{"compound": "Sr₂HfTiO₆", "space_group": "#87", "system": "+2% [110] uniaxial strain", "method": "DFT-PBE", "remark": "doubtful", "conduction-band effective mass [m_0]": 0.82}
{"compound": "Pt₃Au", "space_group": "#221", "method": "PET-OMAD-S (machine-learned potential)", "softest optical mode frequency at q = 0 (negative if unstable) [cm-1]": 115.3}
{"compound": "BiI₃", "system": "free-standing 2D crystal", "method": "DFT-PBE", "ionization potential (IP) [eV]": 6.60}
{"compound": "Mg6S5Te", "space_group": "P3m1", "method": "SevenNet-l3i5 (machine-learned potential)", "G_VRH [GPa]": 18.16, "Young's modulus E in the Hill approximation [GPa]": 48.65, "stiffness matrix element C11 [GPa]": 77.19, "stiffness matrix element C12 [GPa]": 42.64, "stiffness matrix element C13 [GPa]": 33.38, "stiffness matrix element C33 [GPa]": 82.65}
{"compound": "CoCu", "space_group": "#166", "system": "pressurized to 12 GPa", "method": "DFT-PBE", "volume per atom [A^3/atom]": 10.8}
{"compound": "PdMnSb", "space_group": "F-43m", "system": "on the lattice of NiMnSb", "method": "DFT-PBE", "remark": "without LO-TO splitting", "highest-frequency Γ mode without LO–TO splitting [cm-1]": 249}
{"compound": "MgTiO3", "space_group": "Pm-3m", "method": "GW (G0W0@PBE)", "theoretical Eg [eV]": 2.26, "observed": "MgTiO3 (geikielite, R-3): band gap 3.7 eV"}
{"compound": "La2YLuO6", "space_group": "Pm", "method": "DFT-PBE", "remark": "doubtful", "cell length c [Å]": 6.652, "⟨d⟩ from the Lu site to its 5 NNs [Å]": 2.253}
{"compound": "4H-Ge", "space_group": "P63/mmc", "system": "-1.5% biaxial strain in the (10-10) plane", "method": "Tersoff (force field)", "total energy per atom referenced to zero strain [meV per atom]": 5.774, "average in-plane normal stress (+ tensile, − compressive) [GPa]": -2.782}
{"compound": "Ba₂TiTaO₆", "space_group": "#123", "system": "(001)-plane biaxial strain: -1.5%", "method": "DFT-PBE", "strain along the (001) plane normal [%]": 1.051}
{"compound": "GaScO₃", "space_group": "#155", "method": "DFT-PBEsol", "softest optical mode frequency at q = 0 (negative if unstable) [cm-1]": 170.8}
{"compound": "ScGa₂N₃", "space_group": "#156", "method": "DFT (LDA)", "bulk modulus B [GPa]": 179}
{"compound": "GeSi₃", "space_group": "#156", "system": "(0001)-plane biaxial strain: +1.2%", "method": "GFN1-xTB (tight binding)", "reciprocal of the direction-averaged inverse hole effective mass [m_0]": 0.308, "total energy per atom referenced to zero strain [meV per atom]": 3.435, "average in-plane normal stress (+ tensile, − compressive) [GPa]": 1.999}
{"compound": "SnZnO₂", "space_group": "#6", "system": "pressurized to 6 GPa", "method": "hybrid DFT (HSE06)", "remark": "doubtful: so small a gap may close between the k-points", "theoretical Eg [eV]": 0.09}
{"compound": "Si8CGe7", "space_group": "C2", "system": "+1.5% biaxial strain in the (001) plane, other dimensions held", "method": "GFN1-xTB (tight binding)", "reciprocal of the direction-averaged inverse hole effective mass [m_0]": 0.277, "total energy per atom referenced to zero strain [meV per atom]": 5.874, "average in-plane normal stress (+ tensile, − compressive) [GPa]": 2.835}
{"compound": "WMoSe₂Te₂", "space_group": "#187", "method": "MACE-MPA-0+D3(BJ) (machine-learned potential)", "softest optical mode frequency at q = 0 (negative if unstable) [cm-1]": 15.20}
{"compound": "Mn4Ga3Al", "space_group": "Pmmm", "method": "RPBE", "volume per atom [A^3/atom]": 13.9}
{"compound": "Fe₂NiB", "space_group": "#82", "system": "(001) biaxial strain, ε∥ = +1.5%, ε⊥ = 0", "method": "DFT-PBEsol", "remark": "doubtful", "total energy per atom referenced to zero strain [meV per atom]": 6.907}
{"compound": "HfCr₂N₃", "space_group": "#139", "method": "PET-OMat-S (machine-learned potential)", "G_VRH [GPa]": 98.62, "Young's modulus E in the Hill approximation [GPa]": 254.1, "stiffness matrix element C11 [GPa]": 363.0, "stiffness matrix element C12 [GPa]": 128.6, "stiffness matrix element C13 [GPa]": 95.86, "stiffness matrix element C33 [GPa]": 433.1}
{"compound": "PbSi₂N₄", "space_group": "#122", "method": "mBJ", "remark": "doubtful", "reciprocal of the direction-averaged inverse hole effective mass [m_0]": 3.295}
{"compound": "InGa₃N₂As₂", "space_group": "#6", "system": "ε = +1% along [010], all other strain components zero", "method": "DFT-PBE", "average nearest-neighbor distance ⟨dNN⟩ [Å]": 2.129, "minimum first-shell coordination distance d_min of In [Å]": 2.303, "longest In bond length in the first coordination shell [Å]": 2.670}
{"compound": "tetragonal SrC₂", "space_group": "#139", "system": "+3% [110] uniaxial strain", "method": "DFT-PBEsol", "remark": "without LO-TO splitting", "highest-frequency Γ mode without LO–TO splitting [cm-1]": 1840, "observed": "unstrained SrC2 (I4/mmm): highest zone-centre phonon 1850 cm⁻¹ (powder)"}
{"compound": "WS₂", "system": "free-standing 2D crystal, in-plane εxx = εyy = +2%", "method": "SevenNet-0+D3(BJ) (machine-learned potential)", "total energy per atom referenced to zero strain [meV per atom]": 12.20, "average in-plane stress (tensile positive) [N/m]": 3.265}
{"compound": "HfNbV₂O₈", "space_group": "#12", "system": "(100)-plane biaxial strain: +1.2%", "method": "DFT-PBE", "longest Nb bond length in the first coordination shell [Å]": 2.027, "strain along the (100) plane normal [%]": -1.573}